Simulation summary

We ran vdW-DF3-opt1 on Na2PdS2 in Cmc21 and found that its calculated smallest direct gap is 1.416 eV.
When CB4Cl6O in R3m (+3% shear strain between [11-20] and [0001]) is calculated with CAM-B3LYP, the calculated smallest direct gap is 8.606 eV.
We ran HSE06+D3 on Sn4GeS4Se6 in P3m1 (+3.6% uniaxial strain along [0001], other dimensions held) and found that its calculated smallest direct gap is 1.061 eV, its energy relative to the unstrained cell is 1.272 meV/atom and its uniaxial stress, positive in tension is 0.510 GPa.
When C₁₀H₁₂N₂ in #9 (under 0.5 GPa) is calculated with r2SCAN0, the calculated smallest direct gap is 4.756 eV.
We ran evGW0@r2SCAN on GeCl₃ in #148 (under 1 GPa) and found that its calculated smallest direct gap is 6.971 eV and its median energy of the optical transitions is 12.32 eV.
When Mg4La4N4SO3 in Cm (+4.5% biaxial strain in the (001) plane, other dimensions held) is calculated with DFT-PBEsol, the calculated smallest direct gap is 0.972 eV.
We ran rev-vdW-DF2 on xenon in #194 and found that its calculated smallest direct gap is 6.004 eV. Measurements on Xe (solid, Fm-3m) find a band gap of 9.33 eV.
We ran hybrid DFT (HSE06) on LuLaGeN₂O₂ in #156 and found that its calculated smallest direct gap is 2.674 eV and its hole mass (harmonic mean over directions) is 1.783 m_e.
When CdBa₂Se₂F₂ in #115 is calculated with GLLB-SC, the calculated smallest direct gap is 3.530 eV.
We ran hybrid DFT (HSE06) on Ga₅In₂P₅Sb₂ in #160 (under 0.5 GPa) and found that its calculated smallest direct gap is 0.386 eV.
When GaBa₂SbO₆ in #225 is calculated with DD-RSH-CAM, the calculated smallest direct gap is 3.074 eV.
When ZnAl2O4 spinel in Fd-3m (+4.5% shear strain between [001] and [110]) is calculated with GW (G0W0@r2SCAN), the calculated smallest direct gap is 6.655 eV.
We ran r2SCANh on CoPbLiH₆ in #156 and found that its calculated smallest direct gap is 3.101 eV.
When ZnBa₃Se₄ in #167 (-0.8% [0001] uniaxial strain) is calculated with GW (G0W0@HSE06), the calculated smallest direct gap is 3.179 eV and the median energy of the optical transitions is 6.981 eV.
We ran r2SCAN-L on Na2SiMoN4 in I-4 and found that its calculated smallest direct gap is 2.623 eV.
We ran DD-r2SCANH on C16H11BrO in P21/c (at 3 GPa) and found that its calculated smallest direct gap is 3.312 eV.
When SrSi₄O₉ in #188 (constrained to the BaSi₄O₉ lattice) is calculated with GW (G0W0@PBEsol), the calculated smallest direct gap is 6.943 eV.
We ran DFT (r2SCAN) on Sn₃CdPb₂S₆ in #12 (-1% [100] uniaxial strain) and found that its calculated smallest direct gap is 0.572 eV.
We ran PBEsol+D3(BJ) on orthorhombic silicon disulfide in #72 (+1% [001] uniaxial strain) and found that its calculated smallest direct gap is 3.274 eV.
When KCO₂H in #63 (+2% (100) biaxial strain, out-of-plane dimension fixed) is calculated with hybrid DFT (HSE06), the calculated smallest direct gap is 6.218 eV, the median energy of the optical transitions is 14.54 eV, the energy relative to the unstrained cell is 0.845 meV/atom and the mean in-plane stress, positive in tension is 0.755 GPa.
When PbK₂As₂ in #72 is calculated with DD-r2SCANH, the calculated smallest direct gap is 1.349 eV.
We ran DFT-PBEsol on stannite-type copper zinc germanium sulfide (+2% [001] uniaxial strain) and found that its calculated smallest direct gap is 0.371 eV. In the lab, unstrained Cu2ZnGeS4 (stannite, I-42m) shows a band gap of 2.25 eV (300 K, direct).
We ran DFT-PBEsol on CaCsClBr₂ in #63 and found that its calculated smallest direct gap is 4.663 eV.
When ZnBa₂S₃ in #62 ((001) biaxial strain, ε = +1.6%) is calculated with evGW@r2SCAN, the calculated smallest direct gap is 3.551 eV. In the lab, unstrained ZnBa2S3 (Pnma) shows a band gap of 3.18 eV (powder, optical absorption spectrum).
When GaAl₃Sr₂Se₈ in #6 is calculated with DFT-PBEsol, the calculated smallest direct gap is 2.674 eV.
We ran DFT (r2SCAN) on HgCdSe2 in P3m1 (remark: doubtful: the gap is so narrow that the bands may be crossed or inverted) and found that its calculated smallest direct gap is 0.076 eV.
We ran RS-DDH on GaZn₂PN₄ in #82 and found that its calculated smallest direct gap is 4.588 eV.
We ran hybrid DFT (HSE06) on Ga4AlP2As3 in Imm2 (-1.2% biaxial strain in the (010) plane) and found that its calculated smallest direct gap is 1.927 eV and its median energy of the optical transitions is 5.217 eV.
We ran TASK on SnLi₂Br₆ in #162 and found that its calculated smallest direct gap is 2.627 eV.
When α-tetrathiafulvalene (C6H4S4) in P21/c (+1% biaxial strain in the (001) plane) is calculated with BEEF-vdW, the calculated smallest direct gap is 1.406 eV.
We ran B3LYP on VNb₂TaO₁₀ in #8 (under 8 GPa) and found that its calculated smallest direct gap is 3.220 eV.
We ran GW (G0W0@r2SCAN) on Ag4Ge2S4TeSe in Cm (-2% biaxial strain in the (001) plane) and found that its calculated smallest direct gap is 1.350 eV.